Calculated properties

With LDA, we obtain for CH4 (I-43m, cubic) (at 1.5 GPa) a calculated minimum direct energy gap of 7.881 eV.
Calculations on Pt4CuZn3 (I4/mmm, tetragonal) ((110)-plane biaxial strain: +3%, cell clamped out of plane) with r²SCAN yield a DOS near EF (about ±0.2 eV) of 0.276 states/eV per atom and a mean biaxial stress (tension positive) of 11.33 GPa.
Calculations on Mn6CN2 (P-31m) (at 10 GPa) with HSE (remark: doubtful) yield a volume per atom of 10.6 Å³ per atom.
With GGA-PBEsol, we obtain for LaCoGe3 (I4mm, tetragonal) ((001) biaxial strain, ε = +2%) a DOS near EF (about ±0.2 eV) of 0.414 states/eV per atom, an E(ε) − E(0) of 8.914 meV atom⁻¹ and a mean biaxial stress (tension positive) of 3.838 GPa.
With PET-OMat-S (machine-learned potential), we obtain for YAgSi (P6_3/mmc, hexagonal) a lowest optical phonon frequency at Γ (imaginary shown as negative) of -102.8 cm^-1.
With GGA-PBEsol, we obtain for Mg4Zn3CdSe8 (C2, monoclinic) a heat of formation of -0.91 eV atom⁻¹.
Calculations on BiN2F5 (Immm, orthorhombic) with evGW@r²SCAN yield a calculated band gap of 7.93 eV.
Calculations on Ba2Sr4N3H3 (C2/m, monoclinic) with HSE03 yield a calculated minimum direct energy gap of 2.419 eV.
Calculations on Rh2NiCuAl4 (Amm2, orthorhombic) (at 5 GPa) with r²SCAN yield a cell length a of 4.172 Å, a cell parameter along the b axis of 5.692 Å, a c-axis length of 8.431 Å, a mass per unit volume of 7.232 g/cm^3, a mean NN distance of 2.507 Å and a shortest center-to-vertex distance in the Cu coordination polyhedron of 2.505 Å.
Calculations on Fe9Co2Pd (P4/mmm, tetragonal) with HSE yield a net magnetic moment μ of 2.48 Bohr magnetons per atom.
With TM, we obtain for LiH2OCl (Pmma, orthorhombic) a volume per atom of 10.8 Å³ per atom. When LiH2OCl (Cmcm) is measured, the volume is 11.26 Å³/atom (173 K, diffraction).
With vdW-DF3-opt1, we obtain for Ag2CuAu2 (I4mm, tetragonal) a volume per atom of 15.9 Å³ per atom.
With PET-MAD-S 1.6 (machine-learned potential), we obtain for In2GaN3 (Immm, orthorhombic) a Voigt–Reuss–Hill shear modulus of 107.7 GPa, a modulus of elasticity (Hill average) of 274.4 GPa, a Poisson's ratio (Hill) of 0.274, a longitudinal wave velocity of the polycrystalline aggregate of 6.503 km/s, an aggregate shear-wave velocity VS of 3.631 km/s and a Debye temperature derived from elastic moduli of 532.2 K.
With SCAN+rVV10, we obtain for In3Ga2Sb5 (P4/mmm) (remark: doubtful: it includes the strain energy of another functional's geometry) a heat of formation of 0.13 eV atom⁻¹.
Calculations on Ti5MoCu2 (I4/mmm) with OFR2 yield a DOS near EF (about ±0.2 eV) of 1.344 states/eV per atom.
Calculations on LiVPtZn (F-43m, cubic) (at the lattice parameters of LiNbPtZn) with HSE yield a mean NN distance of 2.659 Å and a ⟨dNN⟩ (V site, 8-fold coordination) of 2.659 Å.